Calculated properties

Crystal, Space group, Functional, Cell volume per atom [Å3/atom], experiment
CoHf4N2, "Cmcm, no. 63", r2SCAN meta-GGA, 14.4, -
Cs2HPO3, Pnma, r2SCAN meta-GGA, 20.9, -
Sc4GeBiTe2, "P2/m, no. 10", r²SCAN+rVV10, 24.6, -
La3AgGa2, P4/mmm, r2SCAN meta-GGA, 27.1, -
Mn2NiTe4, "Fd-3m, no. 227", r2SCAN meta-GGA, 25.1, -
Sn4InCa, "Cmmm, no. 65", r2SCAN meta-GGA, 27.3, -
VSnSe2, "R-3m, no. 166", r2SCAN meta-GGA, 23.4, -
La2Ni4PdP3, P-4m2, r2SCAN meta-GGA, 15.8, -
nickel digermanide, "C2/m, no. 12", r2SCAN meta-GGA, 15.0, -
AmGeO, "R-3m, no. 166", r2SCAN meta-GGA, 18.8, -
RuLaGeSi, "P2_1/m, no. 11", r2SCAN meta-GGA, 19.7, -
La4Ge5Si2, P2/m, r2SCAN meta-GGA, 23.9, -
BiGa2Y, "P4/mmm, no. 123", r2SCAN meta-GGA, 23.1, -
CuNa2P4O12, "C2/c, no. 15", r²SCAN+U, 12.8, volume = 12.63 Å³/atom (diffraction)
C14H8N4S2, P21/c, r²SCAN+rVV10, 10.5, -
RhNb6Ta5, "Cmmm, no. 65", r2SCAN meta-GGA, 17.6, -